According to Tersoff (force field), ZnO (F-43m, No. 216) (-2% biaxial strain in the (111) plane) has an energy relative to the unstrained cell of 6.710 meV/atom and a mean in-plane stress, positive in tension of -4.636 GPa.

At the PET-OMAD-S (machine-learned potential) level, AlB2-type LuB2 (P6/mmm) shows a shear modulus (Hill average) of 135.2 GPa, a Young's modulus (Hill average) of 323.6 GPa, an elastic constant C11 of 406.8 GPa, an elastic constant C12 of 51.65 GPa, an elastic constant C13 of 122.9 GPa and an elastic constant C33 of 224.5 GPa.

According to PBE, RuTi2C2N (P-3m1) (remark: doubtful: it includes the strain energy of another functional's geometry) has a formation energy of -0.6 eV/atom.

At the PBEsol level, CSi7 (I-42m, No. 121) shows a volume of 17 Å³/atom.

According to HSE06, half-Heusler ScNiSb has a calculated band gap of 0.4 eV. When it is measured, the band gap is 0.38 eV (Arrhenius fit of resistivity).

According to PBEsol, Ag (Fm-3m, No. 225) (at 4.5 GPa) (remark: doubtful) has a density of states within about 0.2 eV of the Fermi level of 0.258 states/eV per atom.

At the SCAN level, antifluorite Mg2Sn (Fm-3m, No. 225) shows a lowest optical phonon at the zone centre (negative if imaginary) of 190.2 cm⁻¹.

According to PBEsol, antifluorite Na2S (-1% biaxial strain in the (001) plane) has a longitudinal speed of sound in a polycrystal of 5.430 km/s, a transverse speed of sound in a polycrystal of 3.122 km/s and an elastic Debye temperature of 365.5 K.

At the SevenNet-0 (machine-learned potential) level, Rb (Im-3m) (at 1.5 GPa) shows a volume of 62 Å³/atom. As measured, Rb (Im-3m) at ambient pressure has a volume of 88.23 Å³/atom (77 K, diffraction).

According to PBE, GaBP2 (P3m1, No. 156) (+1% biaxial strain in the (0001) plane) has a calculated smallest direct gap of 0.931 eV.

According to PBEsol, L12 Pd3Sn (Pm-3m, No. 221) has a bulk modulus of 179 GPa.

According to PBE, 6H-SiC has a hole mass (harmonic mean over directions) of 0.640 m_e. In the lab, SiC (P63mc) shows a hole mass of 1 m_e (6H, single overall value).

According to AM05, Zr2RuB (P63/mmc, No. 194) has a formation energy of -0.2 eV/atom.

According to PBEsol, TiCd (P4/nmm, No. 129) has a lattice constant a of 2.864 Å, a lattice constant c of 8.865 Å, a density of 7.322 g/cm³, a mean distance to the nearest neighbour of 2.837 Å, a shortest distance from Cd to its first shell of neighbours of 2.864 Å and a longest distance from Cd to its first shell of neighbours of 3.106 Å. In experiments on it, a = 2.904 Å (TiCu type (B11)).

At the HSE06@PBE level, rock-salt KCl (Fm-3m) shows a calculated band gap of 6.5 eV. Experiment gives it a band gap of 8.4 eV (direct).

At the PBEsol level, CdZnSSe (P3m1, No. 156) shows a shear modulus (Hill average) of 21.03 GPa, a Young's modulus (Hill average) of 56.52 GPa, an elastic constant C11 of 84.72 GPa, an elastic constant C12 of 45.75 GPa and an elastic constant C13 of 41.92 GPa.